[optB88-vdW] tetragonal LuSiGeNbO8 [I-4m2]: theoretical lowest direct bandgap = 3.346 eV
[PBE] monoclinic Ba2LaNbS6 [C2/m], -0.8% (001) biaxial strain: theoretical lowest direct bandgap = 0.792 eV
[HSE06@PBE] orthorhombic SiO2 [Pna2_1], uniaxially strained by +2.4% along [010]: theoretical lowest direct bandgap = 7.471 eV [observed: unstrained SiO2 (P42/mnm): optical gap = 8.75 eV (single crystal, 290 K, optical absorption threshold)]
[rVV10] monoclinic ordered W0.25Mo0.75O3 [Pm], +0.5% (001) biaxial strain: theoretical lowest direct bandgap = 2.394 eV
[PBE0] trigonal CuP2SbSe6 [P-31c], +0.8% (11-20) biaxial strain: theoretical lowest direct bandgap = 2.181 eV
[GW (G0W0 from PBE)] InGaSTe [Pmn21], +3% uniaxial strain along [100], other dimensions held: theoretical lowest direct bandgap = 1.423 eV
[PBE] orthorhombic TaNbO5 [Pmm2]: theoretical lowest direct bandgap = 2.230 eV
[GW (G0W0 from PBE)] magnesite (MgCO3), +3% (0001) biaxial strain: theoretical lowest direct bandgap = 8.480 eV
[PBEsol0] rhombohedral ordered LiTa0.5Nb0.5O3 [R3], (0001) plane strained biaxially by +1.6%, remaining dimensions unchanged: theoretical lowest direct bandgap = 5.662 eV
[revPBE+D3(BJ)] SrCu2O2 [I41/amd], +1.6% biaxial strain in the (001) plane, other dimensions held: theoretical lowest direct bandgap = 1.768 eV [observed: unstrained SrCu2O2 (I41/amd): band gap = 3.3 eV (298 K)]
[HSE06@PBE] rhombohedral InGaO3 [R-3], at 4 gigapascals: theoretical lowest direct bandgap = 3.658 eV [observed: InGaO3 (β-Ga2O3 type, C2/m) at ambient pressure: band gap = 3.3 eV (approximate)]
[GLLB-SC] rhombohedral NaInO2 [R-3m]: theoretical lowest direct bandgap = 3.865 eV [observed: NaInO2 (rhombohedral delafossite, R-3m): band gap = 3.9 eV (powder, diffuse reflectance spectroscopy)]
[PBEsol] trigonal LiAlS2 [P3m1]: theoretical lowest direct bandgap = 1.512 eV
[PBE+U+D3] rhombohedral CuBiC2O6 [R-3]: theoretical lowest direct bandgap = 1.671 eV
[HSEsol] monoclinic ordered Ge0.5Si0.5O2 [P2_1], uniaxially strained by +1% along [100]: theoretical lowest direct bandgap = 6.442 eV
[PBE+D3(BJ)] hexagonal WS2 [P6_3/mmc], +1.5% (0001) biaxial strain: theoretical lowest direct bandgap = 1.639 eV [observed: WS2 (P63/mmc): smallest direct gap = 1.97 eV (roughly, as the A exciton's energy, at an unstated temperature, by spectroscopic ellipsometry, on exfoliated multilayer flakes)]
[GW (G0W0 from PBE)] GaAlB2N4 [Amm2], -1% uniaxial strain along [100]: theoretical lowest direct bandgap = 4.499 eV
[revPBE] cubic Ba2BiTaS6 [Fm-3m]: theoretical lowest direct bandgap = 1.184 eV
[HSE06@PBE] rhombohedral SrBi2SnO6 [R32]: theoretical lowest direct bandgap = 1.520 eV
[HSE06@PBE] rhombohedral ordered Mg0.5Cd0.5S [R3m]: theoretical lowest direct bandgap = 2.894 eV
[PBE] tetragonal Cd2HgTe3 [I-4m2] (remark: doubtful: the gap is so narrow that the bands may be crossed or inverted): theoretical lowest direct bandgap = 0.121 eV
[GW (G0W0 from PBE)] W2Se3S [Cm]: theoretical lowest direct bandgap = 1.694 eV
[HSE06@PBE] Zn2PBr, sheet, +1.5% uniaxial strain along a shortest lattice vector: theoretical lowest direct bandgap = 1.166 eV
[HSE06@PBE] monoclinic Mg5ZnO6 [C2/m]: theoretical lowest direct bandgap = 5.477 eV